Computed values

formula & symmetry & system & functional & result & experiment \\
\hline
geikielite (TiMgO₃) & R3̄ & bromine-for-oxygen substitution, 1-in-24 replacement & GW (G0W0@r2SCAN) & calculated widest gap near the Fermi level 3.280 eV; calculated gap between filled and empty levels 2.134 eV & undoped TiMgO3 (geikielite, R-3): band gap 3.7 eV \\
RbMnCl3 & Pm-3m & neutral Mn vacancy, 40-atom cell & HSE06 & calculated widest gap near the Fermi level 3.017 eV; net spin moment of the cell 3 μB; largest spin moment on one atom 4.488 μB & - \\
Ga₄P₃As & R3m & - & r2SCAN+rVV10 & calculated widest gap near the Fermi level 1.582 eV; calculated gap between filled and empty levels 1.582 eV & GaP0.75As0.25 (alloy, F-43m): band gap 2.12 eV (300 K, indirect, single-crystal epitaxial film, optical measurement) \\
Pt₂Hf₂S₃Se₅ & P3m1 & neutral oxygen in an interstitial position, 48-atom simulation cell & r2SCAN0 & calculated widest gap near the Fermi level 1.626 eV; calculated gap between filled and empty levels 1.626 eV & - \\
In₄P₂AsSb & Cm & - & LC-ωPBE & calculated widest gap near the Fermi level 4.766 eV; calculated gap between filled and empty levels 4.766 eV & - \\
chalcopyrite AlCuTe₂ & - & - & HSE06 & calculated widest gap near the Fermi level 2.185 eV; calculated gap between filled and empty levels 2.185 eV & band gap 2.06 eV (chalcopyrite, 300 K) \\
Al₃GaMg₂O₈ & R3m & neutral missing magnesium atom (6-fold site), 56-atom simulation cell & HSE06 & calculated widest gap near the Fermi level 3.885 eV; calculated gap between filled and empty levels 1.153 eV; net spin moment of the cell 2 μB; largest spin moment on one atom 0.547 μB & - \\
SnSSe & R3m & - & TM & calculated widest gap near the Fermi level 0.779 eV; calculated gap between filled and empty levels 0.779 eV & SnSSe (alloy, P-3m1): band gap 1.59 eV (nanostructure, diffuse reflectance) \\
PtCs₃H₅ & P4/mbm & - & HSE06 & calculated widest gap near the Fermi level 3.068 eV; calculated gap between filled and empty levels 3.068 eV & - \\
Zr₃GeO₈ & I4̄2m & - & PBEsol+SOC & calculated widest gap near the Fermi level 4.048 eV; calculated gap between filled and empty levels 4.048 eV & - \\
ZnGeO₃ ilmenite & - & - & evGW0@r2SCAN & calculated widest gap near the Fermi level 4.910 eV; calculated gap between filled and empty levels 4.910 eV & - \\
Si5CGe4 & I-4 & - & evGW0@PBEsol & calculated widest gap near the Fermi level 0.980 eV; calculated gap between filled and empty levels 0.980 eV & - \\